Calculated properties

PBE run on GeC, neutral missing germanium atom (VGe) in a sheet, periodic cell with 32 atoms finished: work function Φ = 4.31 eV
PBE run on ordered Hf0.5Ti0.5Ge0.5Si1.5 (100) surface (No. 5), 6.4-Å-thick slab finished: work function Φ = 4.11 eV
PBE run on W (111) surface, 7.3-Å-thick slab finished: work function Φ = 4.22 eV; vs lab value: work function = 4.49 eV (bcc, (111) face, mean of 11 values, field emission)
PBE run on ordered Zr0.5Ti0.5Si, (100) film, approximately 8 Å thick, indexed in the unit cell of the ordered structure finished: work function Φ = 3.71 eV
vdW-DF-C09 run on rhombohedral GeSe (No. 160), sheet, thickness of 5 layers (remark: doubtful) finished: work function Φ = 5.26 eV; vs lab value: GeSe (Pnma): work function = 5.27 eV (photoemission)
PBEsol run on Sn2NiPtHf2 (11-20) surface (No. 160), 6.6-Å-thick slab finished: work function Φ = 4.46 eV
r²SCAN run on Al4MoTi (001) surface (No. 12), 12.1-Å-thick slab finished: work function Φ = 4.23 eV
PBEsol run on Mn2Au5 (C2/m), (100) surface, 13.5 Å film finished: work function Φ = 4.75 eV
PBE run on CoTiSi (100) surface (No. 62), 12.2-Å-thick slab finished: work function Φ = 4.80 eV
PBE run on ZnCu4 (110) surface (No. 87), 12.3-Å-thick slab finished: work function Φ = 4.28 eV
LDA run on ramsdellite MnO2 (100) surface, 9.0-Å-thick slab (remark: not the ground state) finished: work function Φ = 6.78 eV; vs lab value: MnO2 (β, P42/mnm): work function = 5.38 eV (pyrolytic, n-type, high vacuum after heat treatment)
PBEsol run on CrTiSb2 (11-20) surface (No. 164), 6.1-Å-thick slab finished: work function Φ = 4.34 eV
PBEsol run on Al2NiRu, (110) film, thickness ≈ 10 Å, Ti substituted for the outermost Al finished: work function Φ = 4.81 eV
PBE run on 1T-TaS2, sheet, thickness of 3 layers finished: work function Φ = 5.11 eV; vs lab value: TaS2 (P-3m1): work function = 5.2 eV
rVV10 run on 3R-NbS2, sheet, thickness of 3 layers finished: work function Φ = 6.26 eV
PBE run on CaSb2, (010) film, thickness ≈ 9 Å, La substituted for the outermost Ca finished: work function Φ = 3.67 eV
r2SCAN+rVV10 run on SnVSe4 (No. 12), sheet, thickness 1 layer finished: work function Φ = 5.78 eV
PBE run on rhombohedral Sb (0001) surface, 11.0-Å-thick slab finished: work function Φ = 4.20 eV; vs lab value: Sb (R-3m): work function = 4.56 eV (mean of literature values, surface cleanliness less certain)
PBEsol run on TiWTaC3 (P3m1), (11-20) surface, 9.2 Å film finished: work function Φ = 4.16 eV
PBE run on CdCu2Zr (110) surface (No. 225), 9.1-Å-thick slab finished: work function Φ = 4.05 eV
SCAN run on Al2CaSi2, (11-20) film, thickness ≈ 8 Å, Y substituted for the outermost Ca finished: work function Φ = 4.01 eV
PBE run on orthorhombic NiGe (010) surface (No. 62), 3.5-Å-thick slab finished: work function Φ = 4.84 eV
PBE run on orthorhombic PdGe (010) surface, 5.4-Å-thick slab finished: work function Φ = 4.38 eV
PBEsol run on BaCu2As2, (101) film, about 8 Å thick (on the ordered crystal's own axes) finished: work function Φ = 4.41 eV
LDA run on SbVSe4 (P2/m), sheet, 1 layer (remark: doubtful) finished: work function Φ = 5.36 eV
r2SCAN+D3(BJ) run on MoTiN (110) surface (No. 109), 7.4-Å-thick slab finished: work function Φ = 3.44 eV
PBEsol run on Mo2WSi6 (001) surface (No. 21), 13.2-Å-thick slab finished: work function Φ = 4.28 eV
PBEsol run on WSi2, (101) film, thickness ≈ 9 Å, Ge substituted for the outermost Si finished: work function Φ = 4.90 eV
LDA run on TiGeSi, (010) film, about 8 Å thick (on the ordered crystal's own axes), with Sn for the outermost Ge finished: work function Φ = 4.70 eV
optB88-vdW run on HfSeTe (No. 156), sheet, thickness 1 layer (remark: doubtful) finished: work function Φ = 4.90 eV
PBEsol run on InBi (P4/nmm), (001) surface, 19.5 Å film finished: work function Φ = 4.34 eV
vdW-DF-C09 run on GeGa2Te4 (No. 160), sheet, thickness 1 layer (remark: doubtful) finished: work function Φ = 4.84 eV